Simulation summary

HSE06+D3 gives NOClF$_{4}$ (I4cm) (at 2 GPa) a computed lowest direct band-gap energy E$_{dir}$ of 3.820 eV.
SCAN predicts that Al$_{2}$TiO$_{5}$ (Pnnm) has a computed lowest direct band-gap energy E$_{dir}$ of 4.264 eV.
GW (G0W0 from r2SCAN) predicts that Sr2Pb4O4BrCl3 (P1) (-3% biaxial strain in the (001) plane) has a computed lowest direct band-gap energy E$_{dir}$ of 3.345 eV.
When unstrained LaLuO3 (perovskite, Pnma) is measured, the optical gap is 5.6 eV. HSE06@PBE predicts that LaLuO$_{3}$ (P3m1) (+1.6% biaxial strain in the (11-20) plane) has a computed lowest direct band-gap energy E$_{dir}$ of 5.940 eV.
AM05 gives In$_{2}$SeS (P2/m) a computed lowest direct band-gap energy E$_{dir}$ of 1.377 eV.
Experiment gives As2S3 (phase not stated) a smallest direct gap of 2.9 eV (single crystal, 10 K, strong direct-transition edge, optical absorption). r²SCAN predicts that As2S3 (R-3c) (remark: doubtful: it relaxed to a cell whose proportions differ from the given one's by over 8%) has a computed lowest direct band-gap energy E$_{dir}$ of 1.575 eV.
HSEsol predicts that RbPbRhF6 (F-43m) has a computed lowest direct band-gap energy E$_{dir}$ of 3.890 eV.
r2SCAN+D3(BJ) predicts that C2H7N3O2 (P-1) has a computed lowest direct band-gap energy E$_{dir}$ of 4.054 eV.
In the lab, In0.75Ga0.25P (P63mc) shows a band gap of 1.6 eV (nanostructure, 10 K, photoluminescence assigned to band-to-band emission). PBEsol gives In3GaP4 (Amm2) (+2.25% biaxial strain in the (001) plane, other dimensions held) a computed lowest direct band-gap energy E$_{dir}$ of 0.332 eV.
When N2 (Pa-3) is measured, the optical gap is 8.5 eV (film, 6 K, VUV absorption). GLLB-SC predicts that N (C2/m) (at 2 GPa) has a computed lowest direct band-gap energy E$_{dir}$ of 11.07 eV.
HSE06 gives In$_{2}$Ga$_{5}$P$_{6}$Sb (R3m) a computed lowest direct band-gap energy E$_{dir}$ of 0.706 eV.
MS0 predicts that GeTiO$_{3}$ (I4/m) has a computed lowest direct band-gap energy E$_{dir}$ of 2.047 eV.
DD-RSH-CAM gives Ba$_{3}$ZrTi$_{2}$O$_{9}$ (Amm2) a computed lowest direct band-gap energy E$_{dir}$ of 4.621 eV.
MN12-SX predicts that Rb$_{2}$Li$_{2}$SeTe (P4mm) has a computed lowest direct band-gap energy E$_{dir}$ of 2.662 eV.
DD-RSH-CAM gives C4H12Ag2N4O8Pt (P21/c) (at 1 GPa) a computed lowest direct band-gap energy E$_{dir}$ of 5.008 eV.
PBE0 gives Cu2GaAlO4 (P-3m1) (+1.6% biaxial strain in the (0001) plane) a computed lowest direct band-gap energy E$_{dir}$ of 4.127 eV.
HSE06 predicts that Pb3STe2 (P3m1) has a computed lowest direct band-gap energy E$_{dir}$ of 1.192 eV.
PBEsol predicts that Li$_{6}$Ba$_{4}$TaNbN$_{8}$ (C2) has a computed lowest direct band-gap energy E$_{dir}$ of 2.635 eV.
r²SCAN predicts that Li$_{3}$SeH (Pm$\bar{3}$m) (-0.5% biaxial strain in the (111) plane) has a computed lowest direct band-gap energy E$_{dir}$ of 4.932 eV.
HISS predicts that C$_{14}$H$_{24}$Si$_{2}$ (C2/m) (at 1.5 GPa) has a computed lowest direct band-gap energy E$_{dir}$ of 6.000 eV and a harmonic average of the effective mass of holes over crystal directions of 2.334 m₀.
HSE06 gives HfSnO$_{4}$ (P$\bar{4}$m2) a computed lowest direct band-gap energy E$_{dir}$ of 3.482 eV.
DD-r2SCANH gives BaSrCu$_{2}$S$_{2}$F$_{2}$ (P4mm) a computed lowest direct band-gap energy E$_{dir}$ of 3.220 eV.
r²SCAN gives Cs2CuIrCl6 (Fm-3m) a computed lowest direct band-gap energy E$_{dir}$ of 0.800 eV.
HSE06+D3(BJ) predicts that C6H10S6 (C2) (at 6 GPa) has a computed lowest direct band-gap energy E$_{dir}$ of 2.311 eV.
r2SCANh predicts that PbSiOSe$_{2}$ (P2$_{1}$2$_{1}$2$_{1}$) has a computed lowest direct band-gap energy E$_{dir}$ of 2.576 eV.
Experiment gives unstrained TeO2 (alpha-TeO2 (paratellurite), P41212) a smallest direct gap of 3.79 eV (powder, diffuse reflectance spectroscopy). HSE06 gives gamma-TeO$_{2}$ (+2.25% shear strain between [010] and [100]) a computed lowest direct band-gap energy E$_{dir}$ of 4.572 eV, a harmonic average of the effective mass of holes over crystal directions of 3.118 m₀, an energy difference ΔE with respect to the unstrained lattice of 0.642 meV/atom and a shear stress τ of 0.543 GPa.
HISS gives C$_{10}$H$_{6}$B$_{2}$F$_{4}$N$_{4}$ (C2/m) (at 6 GPa) a computed lowest direct band-gap energy E$_{dir}$ of 5.208 eV and a harmonic average of the effective mass of holes over crystal directions of 4.339 m₀.
LDA predicts that AgBiS$_{2}$ (R$\bar{3}$m) has a computed lowest direct band-gap energy E$_{dir}$ of 1.065 eV.
PBEsol predicts that Cu2ZnGeS2Te2 (C2) (+1.2% biaxial strain in the (001) plane) (remark: doubtful: the gap is so narrow that the bands may be crossed or inverted) has a computed lowest direct band-gap energy E$_{dir}$ of 0.061 eV.
HSE06+D3(BJ) gives C16H12O2Se9 (P-1) (on the lattice of C16H12O2S9) a computed lowest direct band-gap energy E$_{dir}$ of 1.734 eV and a harmonic average of the effective mass of holes over crystal directions of 1.752 m₀.
HSE06 gives BaYCuTe$_{2}$Se (Cmc2$_{1}$) a computed lowest direct band-gap energy E$_{dir}$ of 1.581 eV.
r²SCAN predicts that InAl3SbAs3 (P3m1) (-2% biaxial strain in the (0001) plane) has a computed lowest direct band-gap energy E$_{dir}$ of 0.936 eV.